First-principles data

Experiment gives K2Te (Fm-3m) at ambient pressure a volume of 45.15 Å³/atom (diffraction).
Q: What does DFT-r2SCAN give for K2Te (Fm-3m) (at 4 GPa)?
A: The average volume per atom is 38.0 Å³ per atom.